Simulation summary

[PBE+U] MnSr2P2O8 in C2/m: maximum atom-resolved spin moment = 4.620 μ_B
[PBEsol] rutile NiF2 in P42/mnm, -2.4% biaxial strain in the (001) plane: maximum atom-resolved spin moment = 1.611 μ_B, E_strain = 7.814 meV per atom, average in-plane stress (tensile positive) = -4.439 GPa [experiment: unstrained NiF2 (rutile, P42/mnm): ordered moment = 2 μB (for Ni)]
[PBE] MnO in Pmc21: maximum atom-resolved spin moment = 4.657 μ_B [experiment: MnO (Fm-3m): ordered moment = 4.892 μB (for Mn, bulk)]
[r2SCAN] elpasolite CrNaRb2F6: maximum atom-resolved spin moment = 2.855 μ_B
[PBE] GdAlO3 (gadolinium aluminate) in R-3c, +1% uniaxial strain along [1-100]: maximum atom-resolved spin moment = 6.779 μ_B [experiment: unstrained GdAlO3 (Pnma): ordered moment = 6.1 μB (for Gd, below 0.83 of the Néel temperature, neutron diffraction)]
[HSE06] HfTi2VO8 in Pmmm: maximum atom-resolved spin moment = 0.863 μ_B
[r2SCAN0] GdNaO2 in I4_1/amd: maximum atom-resolved spin moment = 6.911 μ_B
[PBEsol+U] BiMn2Cl in P3m1, at 1.5 GPa: maximum atom-resolved spin moment = 4.362 μ_B
[HSE06] MnCl2 in C2/m: maximum atom-resolved spin moment = 4.507 μ_B
[PBEsol] NaFeO2 (sodium ferrite) in C2/m, -2% uniaxial strain along [001]: maximum atom-resolved spin moment = 3.621 μ_B, E_strain = 2.422 meV per atom, axial stress under uniaxial loading (tensile positive) = -3.503 GPa [experiment: unstrained NaFeO2 (β, Pna21): ordered moment = 4.2 μB (for Fe, 290 K)]
[AM05] RuScSr2O6 in R-3, on the lattice of Sr2LaRuO6: maximum atom-resolved spin moment = 1.830 μ_B [experiment: unstrained RuScSr2O6 (P21/c): ordered moment = 1.97 μB (for Ru, 3 K, neutron powder diffraction)]
[LDA] Cs2AgCrCl6 in P-3m1, -1% uniaxial strain along [11-20]: maximum atom-resolved spin moment = 3.052 μ_B, E_strain = 0.300 meV per atom, axial stress under uniaxial loading (tensile positive) = -0.383 GPa
[r2SCAN+rVV10] FeBi2LaO6 in R3: maximum atom-resolved spin moment = 4.080 μ_B
[PBE] Co8Ba3B6 in Fmmm: maximum atom-resolved spin moment = 0.000 μ_B
[PBE+U] Cd2MnV2O8 in Cmce: maximum atom-resolved spin moment = 4.600 μ_B
[PBE+U] NaLuCo6O8 in R-3: maximum atom-resolved spin moment = 2.610 μ_B
[PBE+U] MnHgLiF6 in C2/c: maximum atom-resolved spin moment = 3.840 μ_B
[PBE] Co3Ca4BC4 in C2/m: maximum atom-resolved spin moment = 1.080 μ_B
[PBE] ReV11B8 in P2/m: maximum atom-resolved spin moment = 0.000 μ_B
[PBEsol] NiLa2O4 in Fmmm: maximum atom-resolved spin moment = 1.153 μ_B [experiment: NiLa2O4 (phase not stated): ordered moment = 1.68 μB (for Ni, neutron diffraction)]
[PBE+U] NiAgPO4 in Pnma: maximum atom-resolved spin moment = 1.830 μ_B
[HSE06] CoCdSeTe in Cm, on the lattice of CdMnSeTe: maximum atom-resolved spin moment = 2.494 μ_B
[PBE] cubic perovskite VCaO3, at 3 GPa (remark: doubtful): maximum atom-resolved spin moment = 0.303 μ_B
[SCAN] La2NiGeO6 in P4/mmm (remark: doubtful): maximum atom-resolved spin moment = 1.633 μ_B
[PBE] rhombohedral BiFeO3 in R3c, +3% biaxial strain in the (0001) plane: maximum atom-resolved spin moment = 3.725 μ_B, E_strain = 18.31 meV per atom, average in-plane stress (tensile positive) = 7.497 GPa [experiment: unstrained BiFeO3 (R3c): ordered moment = 3.8 μB (for Fe, approximate)]
[PBE+U] Fe5La3GeO14 in P3: maximum atom-resolved spin moment = 4.240 μ_B
[HSEsol] double perovskite OsZnBa2O6, at 3 GPa: maximum atom-resolved spin moment = 0.924 μ_B
[PBE] Co11Mn4Ge5 in R-3m: maximum atom-resolved spin moment = 3.080 μ_B
[r2SCAN] Cr3NaCs2F12 in R-3m: maximum atom-resolved spin moment = 2.860 μ_B
[TPSS] SnMnS2 in C2/m: maximum atom-resolved spin moment = 4.238 μ_B
[PBE+U] MnAg3I6O18 in P-1: maximum atom-resolved spin moment = 3.940 μ_B
[r2SCAN] Bi2SbFe3O9 in C2/m: maximum atom-resolved spin moment = 4.030 μ_B